Simulation summary

compound, symmetry, system, theory, remark, result, experiment
KMgSb, "P4/nmm, tetragonal", (110) plane strained biaxially by -4.5%, GW (G0W0@PBE), -, theoretical band gap 2.04 eV, -
Ti3W9Al4, "C2, monoclinic", -, EAM (force field), -, bulk modulus 236 GPa, -
MgTa2O6, P42/mnm, at 8 GPa, HSE06@PBE, -, theoretical smallest direct gap 4.960 eV, "MgTa2O6 (P42/mnm): optical gap 4.28 eV (at an unstated temperature, from the absorption edge in transmission, on a single crystal)"
MgZnO2, P3m1, +3% biaxial strain in the (11-20) plane, MACE-MPA-0 (machine-learned potential), -, volume 12.7 Å³/atom, -
Ba2AlTaO6, "P4/mmm, tetragonal", (100) plane strained biaxially by +2%, DFT-PBEsol, doubtful, hole mass (harmonic mean over directions) 1.384 m_e, -
Sc3InN4, R-3m, +2.4% uniaxial strain along [0001], WC, -, electron effective mass 0.40 m_e, -
PtAuSn8, "C222, orthorhombic", -, PET-OMAD-S (machine-learned potential), -, shear modulus (Hill average) 13.50 GPa; Young's modulus (Hill average) 37.79 GPa, -
ZrTiO4, Pmma, -, DFT-r2SCAN, -, volume 12.9 Å³/atom, -
GeC3O8, "C2, monoclinic", -, optB88-vdW, -, formation energy -1.21 eV/atom, -
Mg3Hf2O7, "Cmc2_1, orthorhombic", -, DFT-r2SCAN, -, electron effective mass 0.45 m_e, -
HfTa2MoC4, "R3m, rhombohedral", -, DFT (LDA), -, formation energy -0.65 eV/atom, -
Ni6TaGeSi, "P-6, hexagonal", using the Pt6TaGeSi cell parameters, PW91, -, density of states within about 0.2 eV of the Fermi level 0.554 states/eV per atom, -
SrFe2TiO6, "P4/mmm, tetragonal", -, DFT-r2SCAN, -, volume 10.7 Å³/atom, -
VSe, "Cmcm, orthorhombic", -, DFT-PBE, -, largest spin moment on one atom 2.697 μB, -
Cu4ScGa3O8, "P-3m1, trigonal", -, DFT-PBEsol, -, volume 11.4 Å³/atom, -
RuPdNi2Ge4, "Pm, monoclinic", "+1.5% biaxial strain in (001), no Poisson relaxation", MACE-MPA-0 (machine-learned potential), -, "energy relative to the unstrained cell 5.799 meV/atom; mean in-plane stress, positive in tension 4.005 GPa", -
BiI, "P6_3/mmc, hexagonal", -, DFT (LDA), doubtful: it includes the strain energy of another functional's geometry, energy relative to the C2/m structure 700.6 meV/atom, -
ZrTaSi2, "R-3m, rhombohedral", -, PET-MAD-S 1.6 (machine-learned potential), without LO-TO splitting, highest zone-center phonon 375 cm-1, -
HfNbCN, "P3m1, trigonal", -, DFT-PBE, -, formation energy -1.09 eV/atom, -
MoSSe, -, sheet, HSEsol, doubtful, ionization potential 6.49 eV, -
PbBr2, P-3m1, -, DFT (LDA), -, volume 32.1 Å³/atom, PbBr2 (Pnma): volume 30.32 Å³/atom (diffraction)
KAuO2, "P-3m1, trigonal", -, MACE-MPA-0 (machine-learned potential), -, volume 15.7 Å³/atom, KAuO2 (Pmmm): volume 15.75 Å³/atom (diffraction)
Hf2TiS5Se, -, "isolated sheet, using the Hf2ZrS5Se cell parameters", DFT-PBE, -, hole mass (harmonic mean over directions) 0.230 m_e, -
Sc2InAl2N5, "Immm, orthorhombic", -, DFT-PBEsol, -, lattice constant a 3.089 Å; lattice constant b 4.421 Å; lattice constant c 15.34 Å; density 5.211 g/cm³; mean distance to the nearest neighbour 2.119 Å; shortest distance from N to its first shell of neighbours 2.074 Å, -